Simulation summary

At the PET-MAD-S 1.6 (machine-learned potential) level, L12 GaPt3 shows a ΔH_f of -0.47 eV/atom. Measurements on it find a formation enthalpy of -165 kJ/mol, or -0.428 eV/atom (powder, direct synthesis calorimetry at 1373 K). At the PBEsol level, Ce2ZrS6 [P-3m1] shows a ΔH_f of -1.68 eV/atom. At the r2SCAN level, Ti2Si3C5 [P3m1] (remark: doubtful: it includes the strain energy of another functional's geometry) shows a ΔH_f of -0.30 eV/atom. At the PBE level, NbSiC2 [P63mc] (remark: doubtful: it includes the strain energy of another functional's geometry) shows a ΔH_f of 0.11 eV/atom. At the MS2 level, InGa3Se3S [P3m1] (remark: doubtful: it includes the strain energy of another functional's geometry) shows a ΔH_f of -0.57 eV/atom. According to r2SCAN, double perovskite Cs2AgInBr6 [Fm-3m] (remark: doubtful: it includes the strain energy of another functional's geometry) has a ΔH_f of -1.49 eV/atom. According to PET-OMAD-S (machine-learned potential), ordered Sc0.25Al0.75N [Cm] (Cm ordering, 46% unlike pairs) has a ΔH_f of -1.51 eV/atom. According to PBE, HfWZr2S8 [C2/m] has a ΔH_f of -1.24 eV/atom. According to PBE, ordered CdS0.5Te0.25Se0.25 [P4mm] (remark: doubtful: it includes the strain energy of another functional's geometry) has a ΔH_f of -0.41 eV/atom. According to SevenNet-l3i5+D3(BJ) (machine-learned potential), LiNO3 [R3m] has a ΔH_f of -0.93 eV/atom. Measurements on LiNO3 (R-3c) find a formation enthalpy of -482.9 kJ/mol (298.15 K, National Bureau of Standards evaluation of thermochemical measurements). According to MACE-MPA-0 (machine-learned potential), Sc4MgP4O [P-43m] has a ΔH_f of -1.18 eV/atom. At the r²SCAN+rVV10 level, K2TaNbO6 [C2] shows a ΔH_f of -2.81 eV/atom.